r2SCAN run on Ba5P4 (Cmce), -1.5% biaxial strain in the (001) plane (remark: without LO-TO splitting) finished: top zone-centre optical mode = 368 1/cm
rVV10 run on VSnS₃Se (P3m1), at the lattice parameters of VPtS₃Se (remark: without LO-TO splitting) finished: top zone-centre optical mode = 365 1/cm
PBEsol run on Ba₂MgSbO₆ (Fm3̄m) (remark: without LO-TO splitting) finished: top zone-centre optical mode = 682 1/cm
r2SCAN run on ordered PbSe₀.₇₅Te₀.₂₅ (R3̄m) (remark: without LO-TO splitting) finished: top zone-centre optical mode = 146 1/cm
PBEsol run on HgS (Pmmn) (remark: without LO-TO splitting) finished: top zone-centre optical mode = 295 1/cm; vs experiment: HgS (cinnabar, P3121): highest zone-centre phonon 347.6 cm⁻¹ (powder, Raman spectroscopy)
PBEsol run on KNbCl₆ (R3̄), under 8 GPa (remark: without LO-TO splitting) finished: top zone-centre optical mode = 401 1/cm
HSE06+D3(BJ) run on SnPtS2Se2 (C2/m), -1.6% uniaxial strain along [001] (remark: without LO-TO splitting) finished: top zone-centre optical mode = 349 1/cm
r2SCAN run on Cd₂AsI (I4̄2d), under 2 GPa (remark: without LO-TO splitting) finished: top zone-centre optical mode = 259 1/cm
PBEsol run on InGa₃P₂Sb₂ (P4̄m2) (remark: without LO-TO splitting) finished: top zone-centre optical mode = 322 1/cm
PBEsol run on CuAl (P6/mmm) (remark: without LO-TO splitting) finished: top zone-centre optical mode = 357 1/cm
PBEsol run on B₆P₂AsSb₃ (P3m1) (remark: without LO-TO splitting) finished: top zone-centre optical mode = 762 1/cm
rVV10 run on HgBr₂ (P3m1) (remark: without LO-TO splitting) finished: top zone-centre optical mode = 141 1/cm